With DFT (r2SCAN), we obtain for Sc2Pd2Sn (P4/mbm) a density of states within about 0.2 eV of the Fermi level of 0.583 states/eV per atom. With SevenNet-l3i5 (machine-learned potential), we obtain for molybdenum platinum silicide (MoPt₃Si₂) (P4/mmm, no. 123) a lowest optical phonon at the zone centre (negative if imaginary) of -94.50 cm⁻¹. With HSE06+D3(BJ), we obtain for C18H8N4Se2 (C2/m) a computed band gap of 0.00 eV. With DFT (r2SCAN), we obtain for intermetallic Mg₂ScPd₉ (R-3m, no. 166) (P = 12 GPa) a volume of 15.8 Å³/atom. With DFT-LDA, we obtain for SrLi₂GeSe₄ (I-42m, no. 121) a volume of 22.7 Å³/atom. With DFT (r2SCAN), we obtain for intermetallic Ti₃In (I4/mmm, no. 139) a density of states within about 0.2 eV of the Fermi level of 0.797 states/eV per atom and a mean Fermi velocity of 2.711 10⁵ m/s. With DFT (PBEsol), we obtain for CaCu5-type Co₅Y (under uniaxial strain of +1.5% in the [11-20] direction) a density of states within about 0.2 eV of the Fermi level of 1.523 states/eV per atom, a spin polarisation near the Fermi level of -78.36 %, a largest spin moment on one atom of 1.581 μB, an energy relative to the unstrained cell of 1.359 meV/atom and a uniaxial stress, positive in tension of 2.241 GPa. As measured, unstrained Co5Y (P6/mmm) has an ordered moment of 1.77 μB (for Co, polarized neutron diffraction). With WC, we obtain for magnesium nickel telluride (MgNi₂Te₃) (P6₃22, no. 182) (ε_biax = -0.8% in the (0001) plane) a density of states within about 0.4 eV of the Fermi level of 0.641 states/eV per atom. With mTASK, we obtain for Mg3Hg2S5 (I-4m2) a mean electron mass of 0.40 m_e. Calculations on post-aragonite calcium carbonate (P = 2 GPa) with rSCAN yield a volume of 10.2 Å³/atom. As measured, CaCO3 (R-3c) at ambient pressure has a volume of 12.27 Å³/atom (diffraction). Calculations on intermetallic CuAuSn (I4/mmm, no. 139) with DFT (PBEsol) yield a density of states within about 0.2 eV of the Fermi level of 0.296 states/eV per atom. Calculations on Ge2SSe (Pmn21) (+1.6% biaxial strain in the (010) plane) with r2SCAN+rVV10 yield a computed smallest direct gap of 1.493 eV. When unstrained Ge2SSe (alloy, Pnma) is measured, the smallest direct gap is 1.38 eV (polarised absorption and photoreflectance). With TASK, we obtain for HgZn3S4 (P3m1) a mean electron mass of 0.24 m_e. With MEAM (force field), we obtain for intermetallic V₂Pd₃ (I4/mmm, no. 139) a bulk modulus of 215 GPa. Calculations on C18H18Br2N2O2 (P-1) (at 1 GPa) with r2SCAN+D3(BJ) yield a change in volume of -6.191 %. With r2SCAN+D4, we obtain for gallium(II) sulfide (Fm-3m, no. 225) (same cell size and shape as GaSe) a computed band gap of 0.00 eV. Measurements on unstrained GaS (P63/mmc) find a band gap of 2.5 eV.